* monoclinic Nd2 Pb1 Se8 Si2 (space group Cc): r2SCAN+rVV10 (remark: without LO-TO splitting) highest phonon wavenumber at q = 0 (without LO–TO splitting) 440 cm⁻¹
* Magnéli phase V₅O₉ (space group P-1): PBEsol+U (remark: without LO-TO splitting) highest phonon wavenumber at q = 0 (without LO–TO splitting) 723 cm⁻¹
* tetragonal spinel LiZnNbO4 (space group P4322): r2SCANh (remark: without LO-TO splitting) highest phonon wavenumber at q = 0 (without LO–TO splitting) 828 cm⁻¹; vs experiment: highest zone-centre phonon 816.1 cm⁻¹ (powder, Raman at room temperature)
* C-type neodymium oxide: r2SCANh (remark: without LO-TO splitting) highest phonon wavenumber at q = 0 (without LO–TO splitting) 555 cm⁻¹; vs experiment: highest zone-centre phonon 539 cm⁻¹ (powder, Raman)